DFT results

antifluorite rubidium selenide [Fm-3m, #225], biaxially strained by -1.5% in the (001) plane | DFT-PBEsol | E_strain: 2.245 meV per atom | average in-plane stress (tensile positive): -0.454 GPa
cubic boron arsenide [F-43m, #216], pressurized to 6 GPa | DFT-r2SCAN | average electron effective mass: 0.28 m_e
ordered Mg0.5Cd0.5Te [P3m1, #156] | DFT-PBE | calculated smallest direct gap: 1.193 eV
γ-titanium aluminide [P4/mmm, #123], biaxially strained by -1.5% in the (001) plane | DFT-PBE | calculated band gap E_g: 0.00 eV [measured: unstrained TiAl (phase not stated): band gap = 0 eV (metallic, no gap)]
C1 Cd1 Se3 [R-3c, #167] | HSE06@PBE | calculated smallest direct gap: 1.376 eV
Ga2 Zn3 [R-3m, #166] | optB86b-vdW | N(E) within ~0.2 eV of E_F: 0.356 states/eV per atom
Al2Pt [I4/mmm] | rVV10 | N(E) within ~0.2 eV of E_F: 0.250 states/eV per atom | average v_F: 9.507 10⁵ m/s
AgSn [P-3m1] | PET-OMAD-S (machine-learned potential) | volume per atom: 21.4 A^3/atom
As1 B2 Sb1 [P-4m2, #115], +3% biaxial strain in (100), no Poisson relaxation | DFT-PBEsol | nearest-neighbor distance averaged over all atoms: 2.177 Å | shortest center-to-vertex distance in the Sb coordination polyhedron: 2.258 Å | maximum distance from Sb to its first-shell neighbors: 2.283 Å
rock-salt scandium arsenide, pressurized to 5 GPa | PET-OMAD-S (machine-learned potential) | compression modulus: 103 GPa
Al1 Cu1 Pt2 [P4/mmm, #123] | DFT-r2SCAN | calculated band gap E_g: 0.00 eV
W2VN3 [P-6m2] | DFT (LDA) | N(E) within ~0.2 eV of E_F: 0.472 states/eV per atom
rock-salt CsF [Fm-3m], at 2 GPa | GW (G0W0@PBE) | calculated smallest direct gap: 8.469 eV
zinc-blende AlP [F-43m], +0.8% uniaxial strain along [001] | PET-OMat-S (machine-learned potential) | E_strain: 0.402 meV per atom | uniaxial stress σ (positive in tension): 0.741 GPa
cubic tantalum monocarbide | DFT-PBEsol | volume per atom: 11.0 A^3/atom [measured: volume = 11.04 Å³/atom (diffraction)]
ordered Cs0.75Na0.25I [Pm-3m, #221] | DFT (LDA) (remark: doubtful: the cell and its end members may not have kept one structure) | NaI–CsI mixing energy (Fm-3m endmembers as reference): 74.85 meV per atom
NaCl-type scandium antimonide | AM05 | elastic stiffness c44: 22.49 GPa | VRH Poisson's ratio: 0.280 | aggregate compressional wave velocity V_P: 4.621 km/s | transverse sound velocity v_t of the polycrystalline aggregate: 2.555 km/s | Debye temperature from elastic constants: 292.1 K
hcp calcium [P63/mmc, #194], hexagonal close-packed starting structure | DFT-r2SCAN | N(E) within ~0.2 eV of E_F: 1.154 states/eV per atom | average v_F: 4.151 10⁵ m/s | intraband plasma frequency ω_p (isotropic average): 3.820 eV | unscreened plasma energy in the basal plane: 3.575 eV | Drude plasma energy ħω_p along the c axis: 4.267 eV | ρ × λ (directional average): 16.76 10⁻¹⁶ Ω m²
rock-salt TiN [Fm-3m], -1% uniaxial strain along [111] | DFT-PBEsol | volume per atom: 9.2 A^3/atom [measured: unstrained TiN (Fm-3m): volume = 9.49 Å³/atom (diffraction)]
α-germanium monotelluride [R3m, #160], biaxially strained by +1% in the (11-20) plane | DFT-PBEsol (remark: without LO-TO splitting) | top zone-centre optical mode: 127 cm-1 [measured: unstrained GeTe (rhombohedral ferroelectric, R3m): highest zone-centre phonon = 127 cm⁻¹ (Raman scattering)]
InScN2 [P3m1] | DFT-HSE06 | calculated band gap E_g: 2.53 eV
B2 Ga1 N2 P1 [I-4m2, #119], +3.6% biaxial strain in (001), no Poisson relaxation | HSE03 | calculated smallest direct gap: 1.708 eV
Ru1 Si1 W1 [F-43m, #216] | PET-OMAD-S (machine-learned potential) (remark: without LO-TO splitting) | top zone-centre optical mode: 305 cm-1
hcp elemental silver [P63/mmc, #194], biaxially strained by -0.5% in the (0001) plane | PET-MAD-S 1.6 (machine-learned potential) (remark: without LO-TO splitting) | top zone-centre optical mode: 160 cm-1